Computed values

[MACE-MPA-0 (machine-learned potential)] InGa2Al2As2P3 (Cm, no. 8): speed of sound (longitudinal, polycrystalline) = 5.703 km s⁻¹, S-wave velocity of the polycrystalline material = 3.079 km s⁻¹, elastic Debye temperature θD = 360.4 K
[GFN1-xTB (tight binding)] Ge5Si9 (C2, no. 5): G_VRH = 41.79 GPa, VRH-averaged elastic modulus E = 106.7 GPa, Hill-averaged Poisson ratio = 0.277, hardness (Vickers, empirical estimate) = 6.311 GPa
[MACE-MPA-0 (machine-learned potential)] (100)-oriented GeSiO4 surface (Cmmm, no. 65), 15.3-Å-thick slab: surface formation energy = 1.13 J/m2
[HSE06] (10-10)-oriented Sc2InGaO6 surface (P-3m1, no. 164), 8.7-Å-thick slab: electron affinity (EA) = 3.39 eV
[SevenNet-0+D3(BJ) (machine-learned potential)] α-quartz silicon(IV) oxide: volume = 12.6 Å3/atom [measured: volume 12.62 Å³/atom (diffraction)]
[PBE] β-titanous chloride, Mn_Ti center, 1 in every 6 substituted: N(E) within ~0.4 eV of EF = 0.297 states/eV per atom, spin polarization P close to the Fermi level = 6.47 %, total spin magnetic moment of the cell = 4.987 μB, maximum site-projected spin moment = 4.623 μB
[PET-MAD-S 1.6+D3(BJ) (machine-learned potential)] In3Ga3Se4Te2 (Cm, no. 8), sheet, 1 layer thick: formation energy from the elements = -0.53 eV atom⁻¹
[SevenNet-l3i5 (machine-learned potential)] BaSrLiReO6 (F-43m, no. 216): elastic Debye temperature θD = 361.4 K